compound & space group & system & functional & remark & result & measured \\
\hline
Be$_2$CdZn$_2$S$_5$ & R3m & +3% (11$\bar{2}$0) biaxial strain, out-of-plane dimension fixed & r2SCAN+D4 & - & calculated direct gap E$_g$,dir 2.314 eV & - \\
ordered CdS$_{0.5}$Te$_{0.5}$ & Pmn2$_1$ & - & DD-PBE0 & - & calculated direct gap E$_g$,dir 1.267 eV & - \\
InAl$_2$N$_3$ & P$\bar{3}$m1 & uniaxially strained by +0.8% along [11$\bar{2}$0] & optB88-vdW & - & calculated direct gap E$_g$,dir 2.713 eV & - \\
HfNb3Se6 & R-3 & - & hybrid DFT (HSE06) & - & calculated direct gap E$_g$,dir 1.149 eV & - \\
ordered Mg$_{0.25}$Zn$_{0.75}$S$_{0.5}$Te$_{0.5}$ & R3m & - & hybrid DFT (HSE06) & - & calculated direct gap E$_g$,dir 1.421 eV & - \\
SnB$_2$Se$_4$ & I422 & - & B3LYP & - & calculated direct gap E$_g$,dir 2.985 eV & - \\
B$_3$N$_2$As & C222 & - & revTPSS & - & calculated direct gap E$_g$,dir 0.436 eV & - \\
antiperovskite Sr$_3$PbO & Pm$\bar{3}$m & biaxially strained by +2% in the (110) plane & HISS+SOC & doubtful: the gap is so narrow that the bands may be crossed or inverted & calculated direct gap E$_g$,dir 0.032 eV & - \\
ordered AuAlSe$_{0.5}$S$_{1.5}$ & C2 & using the Ag$_2$Al$_2$SeS$_3$ cell parameters & HISS & - & calculated direct gap E$_g$,dir 2.871 eV & - \\
chalcopyrite CuAlS$_2$ & - & at p = 2 GPa & PBEsol+D3 & - & calculated direct gap E$_g$,dir 1.868 eV & CuAlS2 (chalcopyrite, I-42d) at ambient pressure: band gap = 3.49 eV (300 K, direct, electroreflectance) \\
ordered PbS$_{0.25}$Se$_{0.5}$Te$_{0.25}$ & P2/m & - & SCAN+rVV10 & - & calculated direct gap E$_g$,dir 0.398 eV & - \\
wolframite-type MgWO$_4$ & P2/c & biaxially strained by -2% in the (001) plane & hybrid DFT (HSE06) & - & calculated direct gap E$_g$,dir 5.083 eV; strain energy 7.658 meV per atom; average of the two in-plane principal stresses (tension taken as positive) -5.802 GPa & unstrained MgWO4 (wolframite, P2/c): band gap = 4.06 eV (direct, optical absorption) \\
TiSi$_3$C$_4$ & P3m1 & at p = 5 GPa & hybrid DFT (HSE06) & - & calculated direct gap E$_g$,dir 2.171 eV & - \\
delafossite CuInO2 & R-3m & - & PBE0 & - & calculated direct gap E$_g$,dir 3.399 eV & - \\
P2SSe2 & R-3m & - & HSE06+D3 & - & calculated direct gap E$_g$,dir 0.825 eV & - \\
SiP & R$\bar{3}$m & at p = 3 GPa & LAK & - & calculated direct gap E$_g$,dir 2.357 eV & SiP (Cmc21) at ambient pressure: band gap = 1.71 eV \\